Compound; Symmetry; lab value; Method; Volume [Å³ per atom]
Ga2MoO6; P42/mnm; -; r²SCAN; 10.3
ordered Ta0.75Nb0.25As; Pmm2; -; r²SCAN; 17.4
Pd3Be16Zn5; P-43m; -; r²SCAN; 9.8
Cs2Ti9Pb5Bi6; R-3m; -; r²SCAN+rVV10; 27.0
MgSiAs2; Pna21; -; LAK; 24.1
Sc3Ti3N5; Pmmm; -; r²SCAN; 11.3
Cs2LaTh5O11N; P-3m1; -; HSE; 17.4
HfV11O18; P1; -; r²SCAN; 10.2
Tl2MoO4; Fd-3m; Tl2MoO4 (P-3m1): volume = 19.68 Å³/atom (350 K, diffraction); r²SCAN; 19.0
Hf3Zr3Os4Cd3; I4mm; -; r²SCAN; 18.9
Ag39Te4; P-42m; -; r²SCAN+rVV10; 19.0
Ti3(AsO4)4; Fd-3; -; HSE; 16.2
BaBeO2; Cmce; -; r²SCAN; 13.0
Nd2SmPa3O12; Fddd; -; r²SCAN; 13.5
ZnBe(CN2)2; I-42d; -; r²SCAN; 11.1
Cu2ZnSiSeS3; Cm; -; r²SCAN; 18.6
Si15BC16; P3m1; -; r²SCANh; 10.1
Ba2Y2Sc6In4O3; I4/mmm; -; r²SCAN; 22.8
Zr36Ni11BiN12; Pmm2; -; r²SCAN; 16.4
Rb2MgMn2ZnAs4; C222; -; r²SCAN; 25.6
Ti8Os4Ir8Ge3Si5; R3m; -; r²SCAN; 15.1
TiNi5Pt5ZnAl8; I-4; -; r²SCAN; 13.3
Th3Co3Sb4; I-43d; volume = 21.93 Å³/atom (diffraction); r²SCAN; 22.4
BaZnOS; Cmcm; volume = 19.47 Å³/atom (240 K, diffraction); HSE; 19.6
Sc3Mn4Fe14In4Sn14; Amm2; -; r²SCAN; 17.4
Ni12Pt12B; Fmmm; -; r²SCAN; 13.0
YbCo2Si2; I4/mmm; -; r²SCAN; 14.3
K2Ag8MnAl5F28; P2/m; -; r²SCAN+rVV10; 12.7
K4Sc14S21; C2/m; -; r²SCAN; 22.7
K2Pt3S4; Fmmm; -; r²SCAN; 24.0
Na4MgAl2SnO8; C2; -; r²SCAN; 10.3
CsPaTeO6; Imma; -; r²SCAN; 17.8